First-principles data

Crystal, Space group, Case, Method, Remark, Result, experimental value
zircon-type scandium orthoarsenate, #141, -, DFT-HSE06, -, electronic contribution to the dielectric constant 3.57; wavenumber of the lowest optical phonon at the Γ point 109 1/cm; highest Γ-point phonon frequency including LO–TO splitting 971 1/cm, -
tetragonal Pb2La4C, #139, -, DFT-r2SCAN, -, average volume per atom 32.1 A^3/atom, -
tetragonal Ag2Sr5O8, #139, -, DFT-HSE06, -, theoretical direct band gap 2.33 eV; theoretical fundamental gap including spin–orbit effects 2.31 eV, -
orthorhombic In4Rh2Sc5, #55, (111) face, DFT-r2SCAN, -, surface energy σ 1.44 J/m^2, -
tetragonal NiCaBN, #129, -, DFT-PBEsol, -, mass per unit volume 4.48 g/cm^3; E_compound − E_competing phases -83 meV per atom; total DOS at the Fermi energy 0.13 per eV per atom, "density = 4.309 g/cm³ (tetragonal, from X-ray cell)"
TiMoN2, P4/mmm, -, DFT-HSE06, -, theoretical energy gap 0.00 eV, -
monoclinic Zn24Hg7GeSe32, #8, -, DFT-HSE06, -, theoretical energy gap 1.12 eV, -
tetragonal Zn4Te3Se, #121, (103) face, r²SCAN+rVV10, -, surface energy σ 0.62 J/m^2, -
triclinic Cu2VO7As, #2, -, r²SCAN+U+rVV10, -, highest magnetic moment on any atom 0.74 Bohr magnetons; net magnetization 0.00 T; energy gain of the FM state over the most stable alternative spin configuration -7 meV per magnetic atom, -
rhombohedral Sc16Ge15O56C, #166, -, DFT-r2SCAN, -, average volume per atom 9.9 A^3/atom, -
monoclinic MoSn3Cu8Se4S8, #8, -, DFT-r2SCAN, -, average volume per atom 20.6 A^3/atom, -
La2MgSi2, P4/mbm, "(001) surface, slab: large", DFT-r2SCAN, -, sulfur adsorption energy calculated with the r²SCAN functional -4.17 eV, -
HgCd4S5, R3m, interstitial O, r²SCAN+rVV10, -, interstitial oxygen binding energy -0.04 eV; lattice volume expansion due to a single oxygen interstitial 6.1 Å^3; net spin moment change of the simulation cell after inserting one oxygen atom 0.00 Bohr magnetons, -
CuZn3InS5, C2221, -, DD-r²SCANH with spin-orbit coupling, -, DD-r²SCANH Eg(min. direct) − Eg(fundamental) 0.00 eV, -
perovskite RuPbO3, #62, -, DFT-r2SCAN, -, bulk modulus K 192 GPa, "bulk modulus = 189.8 GPa (orthorhombic perovskite Pbnm, powder, 300 K, synchrotron XRD in diamond anvil cell)"
CuSbAs2, I-42d, -, DFT-r2SCAN, -, mass per unit volume 5.76 g/cm^3; E_compound − E_competing phases 49 meV per atom; cohesion energy 3.00 eV per atom; total DOS at the Fermi energy 0.09 per eV per atom, -
orthorhombic Sn4In2NiY2, #65, (010) face, DFT-r2SCAN, "on the Y side of (010), nearest to Y", r2SCAN energy of H2O fragments coadsorbed on neighboring sites -1.59 eV, -
monoclinic ThBaTe4, #12, -, r²SCAN+rVV10, -, ΔEf -1.48 eV per atom, -
α-trigermanium tetranitride, -, Pd_Ge center, "r²SCAN, against HSE06's band edges", -, "depth of the donor charge transition level from the CBM 2.68 eV; acceptor transition level relative to the valence band maximum 1.89 eV; trap depth of the deepest defect level, relative to the nearest band edge 1.89 eV; defect-related photoluminescence (PL) peak energy 1.21 eV; classical capture barrier 0.52 eV", -
orthorhombic CdAg2SiSeS3, #31, -, an optimally tuned hybrid (PBE-based), -, tuned short-range Fock exchange fraction α 31.5 %; spread of the Wannier function used for tuning 2.51 Å², -
rhombohedral Al53ScN54, #146, -, DFT-r2SCAN, -, average volume per atom 10.5 A^3/atom, -
rhombohedral Zr5As2Te4, #166, -, r²SCAN+rVV10, -, mass per unit volume 6.91 g/cm^3; E_compound − E_competing phases 12 meV per atom; cohesion energy 5.35 eV per atom; total DOS at the Fermi energy 0.28 per eV per atom, -
monoclinic Li3Nd2B3O9, #14, (001) face, DFT-r2SCAN, -, surface energy σ 1.06 J/m^2, -
orthorhombic Al3Zn2Y3, #63, -, DFT-r2SCAN, -, highest magnetic moment on any atom 0.14 Bohr magnetons; net magnetization 0.05 T; magnitude of the spin polarization at the Fermi level 35 %, -